Ta4Mo3 [R-3m, No. 166], neutral Ta-on-Mo antisite defect (next to 1 Mo and 7 Ta), 28-atom cell, Mo-rich
functional: DFT (r2SCAN)
formation energy E_f: 0.8 eV

Sr2Mg4SnGe3 [P-4m2, No. 115]
functional: hybrid DFT (HSE06)
density of states N(E) averaged over approximately EF ± 0.4 eV: 0.177 states/eV per atom

Cd4Se3S [Amm2, No. 38]
functional: MACE-MPA-0 (machine-learned potential)
volume per atom: 31 Å3/atom

TiTaNb2C3 [R3m, No. 160]
functional: DFT-PBEsol
E_form: -0.7 eV per atom

CdZnSSe [Pmn21, No. 31], (1 0 0) surface, 4.0 Å film
functional: hybrid DFT (HSE06)
theoretical VBM–CBM gap: 3.5 eV
expt.: Cd0.5Zn0.5S0.5Se0.5 (wurtzite, P63mc): band gap 2.45 eV (film, 300 K, optical transmission)

LiCoC4O4 [P-43m], Rh substituting for Co, 1 in 4
functional: DFT (LDA)
theoretical largest gap near EF: 3.623 eV
theoretical energy of the lowest unoccupied state relative to the highest occupied state: 3.623 eV

LaCu2Zn2 [I4/mmm], neutral Zn vacancy, 25-atom cell
functional: DFT (r2SCAN)
density of states N(E) averaged over approximately EF ± 0.4 eV: 0.576 states/eV per atom

RhCo5Ir3 [Imm2]
functional: MACE-MPA-0 (machine-learned potential)
polycrystalline transverse sound velocity: 3.114 km s⁻¹
ΘD (elastic): 442.1 K